Task: estimate the r²SCAN50 result for CsAsH in C2/m, No. 12.
Answer: calculated energy band gap 3.5 eV

Task: estimate the SevenNet-l3i5 (machine-learned potential) result for Hf4WC2N3 in I4mm.
Answer: elastic tensor component C11 444.1 GPa, elastic tensor component C12 260.9 GPa, elastic tensor component C13 169.2 GPa, elastic tensor component C33 30.60 GPa and elastic tensor component C44 24.62 GPa

Q: What does PET-MAD-S 1.6 (machine-learned potential) give for CsIF2 in R-3m, No. 166?
A: The lowest optical phonon frequency at Γ (imaginary shown as negative) is 58.56 cm^-1.

Q: What does r²SCAN give for KGaGeO4 in I-4, No. 82 (uniaxial strain ∥ [110]: -3%)?
A: The electron band mass is 0.52 m_e.

Task: estimate the MACE-MPA-0 (machine-learned potential) result for Hf4N5 in C2/m.
Answer: B_0 203 GPa

Task: estimate the PET-OMat-S (machine-learned potential) result for WMnPd4 in P4/mmm, No. 123 (remark: not the ground state).
Answer: lowest optical phonon frequency at Γ (imaginary shown as negative) 65.46 cm^-1

Q: What does GGA-PBEsol give for Ni8PdAuSn2 in P-1?
A: The average volume per atom is 13 Å³/atom.

Q: What does SevenNet-0 (machine-learned potential) give for CrRuCo4Al2 in R-3m?
A: The G_Hill is 48.59 GPa, the Young's modulus (Voigt–Reuss–Hill average) is 135.6 GPa, the elastic tensor component C11 is 310.2 GPa, the elastic tensor component C12 is 189.6 GPa, the elastic tensor component C13 is 155.1 GPa and the elastic tensor component C33 is 330.8 GPa.

Q: What does r²SCAN give for AlB5N6 in P3m1, No. 156 (at 3 GPa)?
A: The calculated direct band gap is 5.175 eV.

Task: estimate the GGA-PBEsol result for SrCoGaO6 in P-31c, No. 163.
Answer: formation energy per atom -1.3 eV atom⁻¹

Q: What does r²SCAN give for VCuCd2 in P4/mmm, No. 123?
A: The average volume per atom is 17 Å³/atom.

Q: What does HSE give for CaNiCl4 in I4/mcm?
A: The average volume per atom is 23 Å³/atom.

Q: What does r²SCAN give for BaZnIn in C2/m, No. 12?
A: The lattice parameter a is 11.63 Å, the length of lattice vector b is 5.035 Å, the cell parameter along the c axis is 8.360 Å, the mass density is 5.968 g/cm3, the mean nearest-neighbour distance is 3.051 Å and the interaxial angle β in the conventional cell is 133.8 degrees.

Task: estimate the HSE result for HfSn2SiO8 in Pmm2, No. 25.
Answer: formation energy per atom -2.4 eV atom⁻¹

Q: What does SevenNet-l3i5 (machine-learned potential) give for CsRbSnF6 in P312, No. 149?
A: The B_0 is 15 GPa.

Q: What does HSE give for NbRh2 in I4/mmm, No. 139?
A: The B_0 is 243 GPa.

Task: estimate the PBEsol+DMFT result for Mn3PtNi4 in I4/mmm, No. 139.
Answer: maximum long-time d-shell magnetic moment in the paramagnetic phase 3.495 μB and maximum equal-time d-shell moment 3.666 μB

Q: What does PET-OMat-S (machine-learned potential) give for Ru3PtPdNi7 in Fmmm, No. 69?
A: The lowest optical phonon frequency at Γ (imaginary shown as negative) is 47.23 cm^-1.

Task: estimate the GGA-PBEsol result for Zn3NbAu4 in P4/mmm, No. 123.
Answer: elastic tensor component C33 178.8 GPa, elastic tensor component C44 73.56 GPa, Hill-averaged Poisson ratio 0.374, longitudinal sound speed in the polycrystalline material 3.880 km/s, aggregate shear-wave velocity V_S 1.741 km/s and Debye temperature derived from elastic moduli 233.3 K

Q: What does r²SCAN+D3(BJ) give for TaO2 in R-3m, No. 166?
A: The average volume per atom is 12 Å³/atom.
In experiments on TaO2 (I41/a), the volume is 11.31 Å³/atom (diffraction).

Q: What does GGA-PBEsol give for GaAl3AsSb3 in P3m1, No. 156?
A: The lattice parameter a is 4.264 Å, the cell parameter along the c axis is 14.06 Å, the mass density is 4.432 g/cm3, the mean nearest-neighbour distance is 2.589 Å, the shortest bond length from Sb to its first coordination sphere is 2.636 Å and the longest center-to-vertex distance in the Sb coordination polyhedron is 2.672 Å.

Task: estimate the EAM (force field) result for Pd5Au in P4/mmm, No. 123.
Answer: G_Hill 43.93 GPa, Young's modulus (Voigt–Reuss–Hill average) 122.2 GPa, elastic tensor component C11 258.9 GPa, elastic tensor component C12 131.6 GPa, elastic tensor component C13 170.6 GPa and elastic tensor component C33 220.1 GPa

Q: What does HSE give for GeSc2S2Te2 in Pmm2, No. 25 (at 0.5 GPa) (remark: doubtful)?
A: The calculated energy band gap is 0.7 eV.

Task: estimate the r²SCAN result for fcc Fe in Fm-3m (-1% uniaxial strain along [110]).
Answer: net magnetization 2.8 μB per atom
Measurements on Fe (fcc, Fm-3m) find a saturation moment per atom of 2.5 μB (film, metastable fcc, epitaxial, high-spin, lattice constant 3.65 A).